First-principles data

DFT-PBEsol run on LiFeP (P4/nmm), (100) surface plane, thickness t = 9.1 Å (remark: doubtful) finished: density of states within about 0.2 eV of the Fermi energy = 0.662 states/eV per atom
DFT-PBEsol run on AlBN2, (11-20) film, about 8 Å thick ({110} on the underlying cubic axes), with As for the outermost Al finished: ⟨d_NN⟩ = 1.609 angstrom, height difference Δz between the highest and lowest atoms = 7.749 angstrom, distance from a substituent to the closest unsubstituted atom of the slab = 1.895 angstrom
hybrid DFT (HSE06) run on zinc-blende magnesium telluride, (110) surface plane, thickness t = 16.1 Å finished: calculated bandgap energy = 3.2 eV [experimental value: bulk MgTe (F-43m): band gap 3.67 eV (2 K)]
PET-OMat-S (machine-learned potential) run on KMgBi (P4/nmm), (100) surface plane, thickness t = 9.7 Å finished: surface energy per unit area = 0.3 J m⁻²
DFT-PBEsol run on CuO (cupric oxide) (P42/mmc) finished: atomic volume = 11 Å³ per atom [experimental value: CuO (C2/c): volume 10.13 Å³/atom (diffraction)]
HSE06@PBE run on ordered Cd0.5Zn0.5Te, film with its surfaces parallel to the (110) planes, around 9 angstroms thick, outermost tellurium swapped out for sulfur finished: calculated bandgap energy = 1.8 eV
LAK run on Mo3Al3SiGe2 (C2) finished: calculated bandgap energy = 0.0 eV
DFT (LDA) run on coloradoite (mercury telluride) finished: bulk modulus = 47 GPa [experimental value: bulk modulus 42.3 GPa (zincblende)]